First-principles data

[SevenNet-l3i5 (machine-learned potential)] MoAu (#221): volume per atom = 17.2 Å3/atom
[B3LYP] CSe (#62): theoretical minimum direct energy gap = 4.545 eV
[rVV10] PdNb2S6 (C2/m), at 1.5 GPa: mean density of states in a window of roughly ±0.2 eV centred on EF = 0.173 states/eV per atom
[r²SCAN] Zr8Ir5RhFe2 (#8): mean density of states in a window of roughly ±0.4 eV centred on EF = 0.698 states/eV per atom
[MACE-MPA-0 (machine-learned potential)] Ba2LuWO6 (#123) (remark: without LO-TO splitting): highest phonon wavenumber at q = 0 (without LO–TO splitting) = 744 cm^-1
[r2SCAN+D3(BJ)] TiNbSe (P4/nmm): theoretical band gap Eg = 0.00 eV
[CHGNet 0.3.0 (machine-learned potential)] HfTiSiGe (#11), +2.4% biaxial strain in the (001) plane: strain energy = 6.573 meV per atom, avg. in-plane stress (+ = tension) = 2.537 GPa
[RPA@r2SCAN] cubic barium metatitanate (#221): E_form = -3.36 eV/atom [observed: BaTiO3 (P4mm): formation enthalpy = -1659.8 kJ/mol (298 K)]
[GAM] Hg5ZnS4TeSe (#6), at 1 GPa: volume per atom = 28.6 Å3/atom
[r²SCAN] Ge2SeTe (#123): softest optical mode frequency at q = 0 (negative if unstable) = -128.5 cm^-1
[PBEsol] stannite CZGeS (#121), +2% uniaxial strain along [001]: me* = 0.10 m₀
[MACE-MPA-0 (machine-learned potential)] Ba2SrAl2SnS9 (#164): volume per atom = 23.1 Å3/atom
[r²SCAN] Ga2Al2PSb3 (#1), P1 order with 50% unlike pairs: configurational energy (C2 ordering taken as zero) = 0.016 meV per atom
[r²SCAN] In4GaN5 (#82), +2.4% biaxial strain in the (001) plane, other dimensions held: theoretical band gap Eg = 0.00 eV [observed: Ga0.2In0.8N (alloy, P63mc): band gap = 0.98 eV (film, 10 K, photoluminescence)]
[PET-MAD-S 1.6+D3(BJ) (machine-learned potential)] Au2InGaS4 (#121): volume per atom = 22.2 Å3/atom
[PBEsol+DMFT] Y2Ni4AlSi3 (#115), -1.6% biaxial strain in the (001) plane: largest long-lived d-shell local moment in the paramagnetic state = 0.089 Bohr magnetons, maximum short-time (τ = 0) d-shell moment = 1.001 Bohr magnetons, m*/m_band = 1.147